{"compound": "Y2Ir2Al3", "space_group": "C2/m, No. 12", "method": "r²SCAN", "cell volume per atom [Å^3/atom]": 19}
{"compound": "Sb", "space_group": "Pm-3m", "method": "r2SCAN+rVV10", "cell volume per atom [Å^3/atom]": 29, "experiment": "volume 31.55 Å³/atom (diffraction)"}
{"compound": "AuZnGa2", "space_group": "P2_1/m, No. 11", "method": "r²SCAN", "cell volume per atom [Å^3/atom]": 17}
{"compound": "CsRbBe2Br6", "space_group": "C2/c, No. 15", "method": "r2SCAN+rVV10", "cell volume per atom [Å^3/atom]": 37}
{"compound": "LiTlThS3", "space_group": "Cmcm, No. 63", "method": "r2SCAN+rVV10", "cell volume per atom [Å^3/atom]": 25}
{"compound": "Hf2Ni", "space_group": "C2/m", "method": "r²SCAN", "cell volume per atom [Å^3/atom]": 18, "experiment": "Hf2Ni (I4/mcm): volume 17.95 Å³/atom (diffraction)"}
{"compound": "Y9Mg3C2", "space_group": "P-3m1, No. 164", "method": "r²SCAN", "cell volume per atom [Å^3/atom]": 27}
{"compound": "Sr2Ag4Ga3Sn", "space_group": "P-4m2, No. 115", "method": "r²SCAN", "cell volume per atom [Å^3/atom]": 23}